First-principles data

compound	symmetry	system	theory	remark	result	expt.
α-PbO2 phase of TiO2 with 1 hafnium in place of titanium per 8 formula units	-	stress-free, space group C2	HSE06 on r²SCAN+rVV10 geometries	not checked against measurements; the α-PbO2-type cell's phonons weren't tested	computed Eg 4.4 eV	-
amorphous Si3N4 with 4.3×10¹⁴ cm⁻² NH2 and 4.3×10¹⁴ cm⁻² NH	-	reaction [C5H7O2]* + Mo(MeCp)(CO)2(NO) → [C5H7O2]Mo(MeCp)(CO)(NO)* + CO (Mo(MeCp)(CO)2(NO) = dicarbonyl(methylcyclopentadienyl)(nitrosyl)molybdenum) at a full inhibitor layer of acetylacetone (enol) (bound by Hacac + NH2* → C5H7O2* + NH3; 3.4 per nm²), 1.16 nm² cell	rev-vdW-DF2//r²SCAN+rVV10	not checked against measurements; its edge-sharing tetrahedra may be unusually reactive; one patch of a glass that a learned potential made; the slab has a lower form	energy change of reaction from isolated reactants to adsorbed products 0.55 eV; energy of the separated products relative to the separated reactants 0.67 eV	-
monoclinic hafnium oxide	#14	H(i)–N(O) pair, charge +2, at a 3-fold site of O, C1 symmetry, local vibrational mode: the 3rd highest of 3, mainly a stretch of O-N	r²SCAN	its lab check passed, but had no case like this	harmonic frequency ω 874 cm-1; harmonic vibrational frequency of the deuterated defect (H → D) 867 cm-1; harmonic vibrational frequency with the defect's ¹⁴N replaced by ¹⁵N 860 cm-1; harmonic frequency ω with an O atom 1.49 Å away from the defect's N labeled as ¹⁸O instead of ¹⁶O 857 cm-1	-
H impurity at the bcc Mo Σ7 (321)[-111] symmetric tilt GB	-	one solute atom per 0.93 nm²	r²SCAN	only its sign was checked against measurements	change in ideal work of separation per segregant atom, Rice-Wang thermodynamic model, segregant at its most favourable site on either fracture surface (negative if embrittling) -0.67 eV; ΔW_sep (solute at its lowest-energy fracture-surface site) -0.12 J m⁻²	-
H-capped Si(111) (one H per first-layer Si) functionalized with 7.8 Cl per nm² by displacement of H	-	recoil ejection of Cl from the surface, kick along the outward normal to the Cl atom, which has 1 Cl-Si bond to the surface and is outermost, 1.15 nm² cell at 0 K, one trajectory after a recoil of 4.972 eV	r²SCAN molecular dynamics	-	magnetization integrated over the atomic spheres of the Cl at 10.26 fs 0.00 μB; magnetization integrated over the atomic spheres of the Cl at 23.04 fs 0.00 μB; magnetization integrated over the atomic spheres of the Cl at 39.4 fs 0.00 μB; magnetization integrated over the atomic spheres of the Cl at 57.49 fs 0.39 μB; magnetization integrated over the atomic spheres of the Cl at 85.31 fs 0.46 μB	-
SiHF adsorbed on the Si-terminated Mo3Si(110) surface	-	-	rev-vdW-DF2	this method missed its lab check; some starts fell apart, so it may be short-lived	reaction energy to form it from the gases HF, SiH4 and H2 -2.03 eV	-
InGaZnO4	P2/m	Li on Zn's site, Ga and Zn ordered in rows, charge 0, spin 1/2, about C1 symmetry, nucleus: Ga with 4 O at 1.84 to 1.87 Å, 2.66 Å from the atom with the most spin	PBEsol on HSE06 geometries	the isotropic part lacks core polarization	A_iso(⁶⁹Ga) -20.6 MHz; dipolar hyperfine coupling T(⁶⁹Ga) (A∥ = A_iso + 2T) -0.04 MHz	-
cubic carbon	#227	Cd(C) center	r²SCAN	the spin is unsure	Cd site-projected magnetic moment inside the PAW augmentation sphere, defect charge +1 0.43 μB; Cd site-projected magnetic moment inside the PAW augmentation sphere, defect charge 0 0.29 μB; Cd site-projected magnetic moment inside the PAW augmentation sphere, defect charge -1 0.15 μB	-
antiferroelectric lead zirconate	-	H(O) center, on the 4g site with 2 Zr + 1 Pb neighbours at a mean 2.21 Å, with the pure elements as reservoirs	HSE	not checked against measurements	defect formation energy at mid-gap 3.41 eV; lowest-formation-energy charge state at midgap 1 e; formation energy (charge +1, Fermi level at VBM) 1.47 eV; formation energy (charge -1, Fermi level at VBM) 8.14 eV	-
the aqueous conversion of [In(C2H2O2S)(H2O)4]⁺ (distorted octahedral, singlet, ligand bound by 1 carboxyl O and 1 thiol S) to [In(C2H2O2S)(H2O)5]⁺ (pentagonal bipyramidal, singlet, ligand bound by 1 carboxyl O and 1 thiol S)	-	balanced by liquid water; ligand, in any protonation state: thioglycolate	LC-ωPBE-D3(BJ)/SMD//B3LYP-D4 with no outer waters	not checked against measurements	standard Gibbs free energy change at 25 °C 27.9 kJ/mol	-
the 180° domain wall on (11-20) in wurtzite SiC	-	the armchair inversion boundary, at +4% biaxial strain across the polar axis	r²SCAN+rVV10	-	mean Si bond length inside a domain 1.931 Å; mean bond distance around Si atoms at the domain wall 1.924 Å; avg. Si bond length, DW migration TS 1.935 Å	-
amorphous SiO2 with a surface OH density of 4.1 nm⁻²	-	band of the bend of OH bonded to Si (the higher in wavenumber of 2 such; one mode per cell) at the reacting site before the step O-SiHCl2* + H2O → O-SiHCl(OH)* + HCl (earlier: SiHCl3 binds at O-H and loses Cl as HCl), 1.5 nm² cell	rev-vdW-DF2	not checked against measurements; one small patch, and a learned potential made the glass	out-of-plane IR intensity per cell 30 km/mol	-
reaction Al(Me-amd)* → Al* + Me-amd* on Al/Ir-terminated IrAl(110)	-	Me-amd: N,N'-dimethylacetamidinate	RPBE//rev-vdW-DF2	this method puts whole depositions too far uphill	ΔrE for separately adsorbed species 1.64 eV	-
Cu(111) with 1/4 ML of substitutional In in the topmost layer	-	-	r²SCAN+rVV10	the added element's arrangement is assumed	workfunction 4.5 eV	-
amorphous In-Ga-Zn-O (In:Ga:Zn = 3:1:1)	-	O atom (neighbours Zn at 1.95 Å (which has 4 O), In at 2.08 Å (4 O), In at 2.20 Å (6 O), Zn at 2.22 Å (5 O); 2.69 Å from the defect) at an O vacancy holding one H (charge +1; as H on metal; the missing O was bonded to 1 In and 3 Zn; nearest metals In at 2.0 Å, Zn at 2.1 Å, Zn at 2.2 Å, Zn at 2.7 Å and Zn at 3.2 Å)	r²SCAN	such values missed their lab check; a learned potential made the glass	C_Q(¹⁷O) 5.04 MHz; EFG asymmetry parameter η 0.24	-
Al(CH3)3 on the (10-11) surface of ruthenium	-	-	r²SCAN+rVV10//rev-vdW-DF2	the same calculation in rev-vdW-DF2 missed its lab check; some starts fell apart, so it may be short-lived	chemisorption or physisorption energy (negative if bound) -2.67 eV; formation energy referenced to solid Al and gas-phase CH4 and H2 -0.49 eV	-
dissociation of adsorbed Nb(CH3)2 into Nb(CH2)(CH3)* and H* on Si-terminated NbSi2(10-12)	-	-	r²SCAN+rVV10//rev-vdW-DF2	this method puts whole depositions too far uphill; a bond is so stretched that an adsorbate may be little more than its pieces	ΔrE for separately adsorbed species -0.40 eV	-
clean Si0.75Ge0.25(001)-(2×1) with ain-plane = a_Si (ε = −1.0%)	-	reaction Si2H6(g) → Si2H5* + H* (dissociative adsorption; Si2H5 goes to the Ge atom and H to the Si atom) at the two atoms of one dimer (bare Si and bare Ge), 2.36 nm² cell	r²SCAN+rVV10	one random arrangement of the alloy	Si-Ge internuclear distance across the new bond in the optimized product structure 2.38 Å; H-Si internuclear distance across the new bond in the optimized product structure 1.49 Å	-
CH3CH2CH3* on the Ni-terminated δ-Ni2Si(100) surface (axes b < a < c)	-	-	detailed balance with unit sticking on optB88-vdW//rev-vdW-DF2	the same calculation in rev-vdW-DF2 missed its lab check on binding energies	log10 k_des(200 °C) in s⁻¹ 10.0; log10 k_des(300 °C) in s⁻¹ 11.0; log10 k_des(400 °C) in s⁻¹ 11.7	-
a Si vacancy near the interface of SiO2 on the polar faces of 4H-SiC (model 4)	-	3.8 Å into the 4H-SiC from interface 2, the C face, (000-1), of 4H-SiC against SiO2, at a site bonded to 4 C, Fermi level at the VBM of 4H-SiC, against Si	r²SCAN	one site in one model; the defect moves or rebonds away from this site; not checked against measurements	ΔHf (q = +2) 4.86 eV; ΔHf (q = +1) 5.73 eV; ΔHf (q = 0) 7.38 eV	-
adsorbate-free W(110)	-	surface W atom (bonded to 10 W, and to 2 C of the adsorbate; 0.2 Å above the adsorbate-free surface's top heavy atom; one of 2 alike) beside intact adsorbed tricarbonyl(2,3-dimethylbutadiene)ruthenium, coverage 0.88 per nm²	r²SCAN+rVV10	at best metastable, as a reacted form is lower	lower end of the W–W bond-length range 2.73 Å; longest W–W bond 3.26 Å; minimum W–C bond distance to the adsorbed species 2.21 Å; maximum bond length r_max(W–C_ads) 2.30 Å	-
amorphous Ga-Zn oxide (Ga:Zn = 2:1)	-	Ga atom (bonded to 5 O at 1.86 to 2.20 Å), defect-free, quenched sample 1	LAK on r²SCAN geometries	such values missed their lab check; a learned potential made the glass	nuclear quadrupole coupling constant C_Q of ⁷¹Ga -23.7 MHz	-
rutile-type TiO2 with 2 substitutional Sc on the Ti sublattice and 1 vacancy on the O sublattice per 8-formula-unit cell	-	lowest arrangement found, (001) film at +2% biaxial strain, space group Imm2, the ideal rutile cell's axes a ≤ b, single domain at 0 K and fixed strain	DFT-LDA	the same calculation in r2SCAN+rVV10 missed its lab check; undoped rutile TiO2 comes out much too soft	large-signal out-of-plane permittivity over ±1 MV/cm 37.7; electric-field-induced polarisation normal to the film plane at 1 MV/cm 3.25 μC/cm2; stored energy density at an out-of-plane field of 1 MV/cm 1.63 J/cm³	-
pristine CoSi2(111) terminated by a complete Si–Co–Si triple layer	-	surface Co atom (bonded to 7 Si, and to Zr of the adsorbate; 0.6 Å below the adsorbate-free surface's top heavy atom; one of 3 alike) beside intact adsorbed Zr(NMe2)4, coverage 0.91 per nm²	PBEsol ΔSCF on r²SCAN+rVV10 geometries	its lab check passed, but had no case like this; its calibration, in a metal, may not carry over	Co 2p3/2 core-level binding energy relative to EF (calibrated against one experimental peak) 778.44 eV	-
hydroxylated MgO(111) substrate with 13.1 × 10¹⁴ bridging OH groups/cm²	-	surface Mg atom (bonded to 5 O; 1.1 Å below the adsorbate-free surface's top heavy atom; one of 2 alike) beside intact adsorbed SiCl4, coverage 1.09 per nm²	r²SCAN ΔSCF on r²SCAN+rVV10 geometries	its lab check passed, but had no case like this; its calibration, in a metal, may not carry over; a bond of the surface opens	BE(Mg 2p3/2) relative to E_vac of the surface prior to adsorption (single-line experimental calibration) 51.83 eV	-
Sn on Ga's site in free-standing monolayer GaSe	-	-	HSE	-	q at EF = E_VBM + Eg/2 1 e; most positive thermodynamically stable charge 1 e; q_min (stable charge states) -1 e	-
gaseous SiF2(SMe)	-	name: difluoro(methanethiolato)silicon	ωB97X-D3(BJ)	-	charge on the Si atom from Hirshfeld population analysis (HPA) 0.40 e; Hirshfeld charge per F atom -0.20 e; Hirshfeld charge on the methanethiolato ligand -0.01 e; Hirshfeld spin population on the Si atom 0.69; Hirshfeld ρs per F atom 0.07; Hirshfeld spin population on the methanethiolato ligand 0.19	-
scission of SiFI* into SiI* and F* on Si-terminated MnP-type RhSi(011) (cell axes ordered b < a < c)	-	-	harmonic transition-state theory on RPBE//rev-vdW-DF2	-	log10 of the forward rate coefficient in s⁻¹ at 200 °C 7.2; log10 of the forward rate coefficient in s⁻¹ at 300 °C 8.1; log10 of the forward rate coefficient in s⁻¹ at 400 °C 8.8; log10(k_rev/s⁻¹) at 300 °C, per site at unit coverages 6.3	-
Ir(111) whose terrace holds 3.9 O atoms per nm²	-	etch step *IrO + *O → IrO2(g) (the Ir is an adatom, and takes O from the terrace), 1.02 nm² cell	r²SCAN+rVV10	the open-shell product is less sure	zero-point correction to the reaction energy to the separated products -0.04 eV	-
amorphous In-Ga-Zn-O (In:Ga:Zn = 2:1:1)	-	O atom (bonded to 2 In and 1 Ga; 3.19 Å from the defect) at interstitial H (charge -1; as H on metal; nearest metals In at 1.9 Å, In at 2.0 Å, Ga at 3.2 Å, Ga at 3.3 Å and In at 3.3 Å)	r²SCAN	not checked against measurements; a learned potential made the glass; usually not the lowest form at this charge; without the cell's charged background, about 0.2 eV higher per unit of positive charge; with the core hole its sign may differ	initial-state O 1s core-level binding energy shift relative to the O average in the defect-free film -0.15 eV; initial-state contribution to the O 1s binding energy shift, referenced to the same atom with no defect present -0.10 eV	-
alpha-zirconium	#194	-	rev-vdW-DF2	-	V/N 23 A^3/atom	volume 23.28 Å³/atom (diffraction)
gaseous YCl3(AsH3)	-	name: (arsine)trichloroyttrium	binary-encounter-Bethe (BEB) theory on Hartree-Fock orbitals with an ωB97M-V threshold	not checked against measurements; its ionization threshold is unsure; Hartree-Fock's electronic state may differ from DFT's	total electron ionization cross section at 12 eV 0.235 Å²; total electron ionization cross section at 15 eV 2.72 Å²; total electron ionization cross section at 20 eV 7.48 Å²; total electron ionization cross section at 30 eV 13.2 Å²; total electron ionization cross section at 50 eV 17.4 Å²; total electron ionization cross section at 70 eV 18.0 Å²	-